Calculated properties

When MoCuPt (space group I4mm) is calculated with r2SCAN, the V/N is 14.0 Å³/atom.
When Rh5Nb (space group Cmmm) (+2.4% biaxial strain in the (001) plane) is calculated with HSE06, the V/N is 14.4 Å³/atom.
When Pd2Sr2SbAs (space group C2/m) is calculated with vdW-DF2, the V/N is 28.0 Å³/atom.
We ran MACE-MPA-0 (machine-learned potential) on V2TaHfGe2 (space group P4mm) and found that its V/N is 15.8 Å³/atom.
When ZrGe5Ta2C2 (space group I4/mmm) is calculated with PBEsol, the V/N is 15.5 Å³/atom.
When SnMn2Se4 (space group Cmmm) is calculated with HISS, the V/N is 23.5 Å³/atom.
When Ga2HgSe2 (space group C2/m) is calculated with LDA, the V/N is 25.3 Å³/atom.
When In2B2PSb3 (space group P3m1) is calculated with PET-MAD-S 1.6 (machine-learned potential), the V/N is 23.4 Å³/atom.
When In4P2AsSb (space group P3m1) is calculated with r2SCAN, the V/N is 28.7 Å³/atom.
We ran PBEsol on Ga3In3Y2N8 (space group P3m1) and found that its V/N is 14.5 Å³/atom.
When TiPd2In (space group Fm-3m) is calculated with HSE06, the V/N is 16.4 Å³/atom.
When NaCa2BiO (space group P4/mmm) is calculated with PBEsol, the V/N is 21.4 Å³/atom.
We ran r2SCAN on Ti6SeO5 (space group P-62m) and found that its V/N is 10.9 Å³/atom.
We ran r2SCAN on Ga2Cu2Se3S (space group C2) (at 2 GPa) and found that its V/N is 20.4 Å³/atom.
When W3Zr3Ge2Si (space group P-62m) is calculated with rMS-RPBEl, the V/N is 17.1 Å³/atom.
We ran r2SCAN on Sn4CO (space group P2/m) and found that its V/N is 20.5 Å³/atom.
We ran WC on Mg2CdHgTe4 (space group P3m1) (+2% biaxial strain in the (0001) plane) and found that its V/N is 34.6 Å³/atom.
When Al3InGd (space group I4mm) is calculated with SevenNet-l3i5 (machine-learned potential) (remark: not the ground state), the V/N is 21.6 Å³/atom.
We ran r2SCAN+D3(BJ)+SOC on BaHfP2 (space group C2/m) and found that its V/N is 24.2 Å³/atom.
We ran HSE06 on Sr4BaN2S2 (space group C2/m) and found that its V/N is 26.0 Å³/atom.
We ran PBEsol on BiAuOTe (space group Cmme) (at 4.5 GPa) and found that its V/N is 20.2 Å³/atom.
When PdYP (space group P63/mmc) (+3% biaxial strain in the (0001) plane) is calculated with PET-OMat-S (machine-learned potential), the V/N is 19.6 Å³/atom.
When AlIn3Sb3As (space group Cm) (-1.5% uniaxial strain along [100]) is calculated with r2SCAN, the V/N is 31.6 Å³/atom.
When hexagonal vanadium disilicide (+2.4% uniaxial strain along [11-20]) is calculated with PBEsol, the V/N is 12.7 Å³/atom. Experimentally, unstrained VSi2 (P6422) has a volume of 12.82 Å³/atom (diffraction).
We ran PBEsol on AlGa2NAs2 (space group Imm2) (+2.25% uniaxial strain along [100]) and found that its V/N is 18.1 Å³/atom.
When AlCsSe3 (space group Cc) is calculated with B3LYP, the V/N is 37.9 Å³/atom.
When Ni5Ta (space group Cmmm) is calculated with MACE-MPA-0 (machine-learned potential), the V/N is 11.9 Å³/atom.
We ran PET-OMat-S (machine-learned potential) on YAgTe2 (space group R3m) and found that its V/N is 38.6 Å³/atom.
We ran HSE06 on Mg4PbSeTe4 (space group I4/mmm) and found that its V/N is 26.8 Å³/atom.
When In2Ga3As4Sb (space group Imm2) is calculated with r2SCAN, the V/N is 26.2 Å³/atom.
We ran PET-OMat-S (machine-learned potential) on NiCoLaP2 (space group I-4m2) and found that its V/N is 16.1 Å³/atom.
We ran PET-MAD-S 1.6 (machine-learned potential) on HfGe (space group Pnma) and found that its V/N is 18.1 Å³/atom.